DFT results

We ran r2SCAN+rVV10 on rhombohedral SnSb2S2Te2 (R3m) (+2.4% [1-100] uniaxial strain) and found that its mean atomic volume is 28.6 Å3/atom.
In the lab, Zn2GeO4 (R-3) shows a static permittivity of 7.02 (polycrystal, infrared dispersion analysis). We ran PBEsol on orthorhombic Zn2GeO4 (Imma) (remark: doubtful) and found that its static ε_r is 13.0.
When hexagonal Mo4GeC2Sb (P-6m2) (at the lattice parameters of Nb4GeC2Sb) is calculated with HSE03, the DOS within ~0.2 eV of E_F is 0.527 states/eV per atom.
When Sn4PbGeSi2 (Cm) (+3% biaxial strain in the (001) plane) is calculated with LDA (remark: without LO-TO splitting), the highest optical phonon frequency at Γ is 349 cm^-1.
When monoclinic Mg5HgO6 (P2/m) is calculated with PBEsol, the harmonic mean of the directional hole effective masses is 1.097 m₀, the G_H is 79.11 GPa, the Hill Young's modulus E_H is 202.3 GPa, the Poisson's ratio (Voigt–Reuss–Hill average) is 0.279 and the longitudinal sound velocity v_l (polycrystalline) is 6.764 km/s.
We ran PBEsol on rhombohedral TiTa5C3 (R3) and found that its second-order elastic constant C33 is 499.9 GPa, its second-order elastic constant C44 is 55.94 GPa, its Poisson's ratio (Voigt–Reuss–Hill average) is 0.333, its longitudinal sound velocity v_l (polycrystalline) is 5.248 km/s, its speed of sound (shear waves, polycrystal) is 2.625 km/s and its elastic-constant Debye temperature T_D is 368.6 K.
When Cd3Hg2S4Se (R3m) is calculated with r2SCAN, the formation enthalpy is -0.57 eV/atom.
When monoclinic ordered In0.75Ga0.25P0.5Sb0.5 (Cm) (under an applied pressure of 1 GPa) is calculated with r2SCAN, the longest In bond length in the first coordination shell is 2.796 Å and the relative volume variation is -1.742 %.
When tetragonal ordered AlP0.2As0.8 (I-4) is calculated with PET-OMAD-S (machine-learned potential) (remark: without LO-TO splitting), the highest optical phonon frequency at Γ is 402 cm^-1.
We ran rVV10 on cubic TiIr2Al (Fm-3m) and found that its softest optical mode frequency at q = 0 (negative if unstable) is 67.66 cm^-1.
We ran optPBE-vdW on rhombohedral RhCo2Al4 (R-3m) and found that its formation enthalpy is -0.63 eV/atom.
When La2TaNb3Ru4 (C222) is calculated with PBEsol, the incompressibility is 148 GPa.